crystal	symmetry	functional	remark	result	experiment
tetragonal calcium lanthanum fluoride Ca2LaF7	I4/mmm, no. 139	HSE06	-	calculated min. direct gap 8.39 eV; theoretical density 4.48 g cm⁻³	-
tetragonal InLiSiTe4	I-4, no. 82	r2SCAN+rVV10	-	heat of formation -0.45 eV per atom	-
rhombohedral BAsO3	R3, no. 146	r²SCAN	-	theoretical density 1.39 g cm⁻³; formation energy ΔEcp relative to the most competing phases 44 meV atom⁻¹; cohesive energy per atom 5.38 eV per atom	-
triclinic Sr2NiSe3O9	P-1, no. 2	r2SCAN+U	-	calculated energy gap 3.61 eV	-
Li5AgAs2	P-6m2	r2SCAN+rVV10	-	theoretical density 3.69 g cm⁻³; formation energy ΔEcp relative to the most competing phases 11 meV atom⁻¹; cohesive energy per atom 2.85 eV per atom	-
trigonal zinc manganese oxide Zn3MnO4	P3m1, no. 156	r2SCAN+U+rVV10	-	magnetization M 0.00 Bohr magnetons per atom	-
cubic lutetium aluminum carbide Lu7AlC2	Fm-3m, no. 225	r²SCAN	-	magnetization M 0.36 Bohr magnetons per atom	-
tetragonal VNdO4	-	r²SCAN	4f levels left out	calculated energy gap 3.38 eV	optical gap = 3.72 eV (at room temperature, by reflectance and optical absorption, on a single crystal)
monoclinic copper iron fluoride CuFeF4	Pc, no. 7	r2SCAN+U	-	theoretical density 4.62 g cm⁻³; formation energy ΔEcp relative to the most competing phases 50 meV atom⁻¹	-
hexagonal cesium mercury zinc fluoride Cs2HgZnF6	P-6m2, no. 187	r²SCAN	-	electronic contribution to the dielectric constant from r2SCAN 2.63	-
orthorhombic sodium nickel indium fluoride Na2NiInF7	Pnma, no. 62	r2SCAN+U	-	heat of formation -2.78 eV per atom	-
orthorhombic Fe3BO6	Pnma, no. 62	r²SCAN	-	volume 9.5 Å^3/atom	volume = 9.60 Å³/atom (diffraction)
cubic cesium iron tin fluoride CsFeSnF6	F-43m, no. 216	r2SCAN+U	-	volume 18.4 Å^3/atom	-
hexagonal lutetium zirconium nickel phosphide LuZrNi2P2	P63/mmc, no. 194	r²SCAN	-	heat of formation -1.27 eV per atom	-
orthorhombic cesium copper oxide CsCuO	Cmcm, no. 63	r²SCAN	-	electronic contribution to the dielectric constant from r2SCAN 3.81	-
tetragonal TaCs2OI5	I4mm, no. 107	r2SCAN+rVV10	-	theoretical density 4.93 g cm⁻³; formation energy ΔEcp relative to the most competing phases 68 meV atom⁻¹; cohesive energy per atom 3.67 eV per atom	-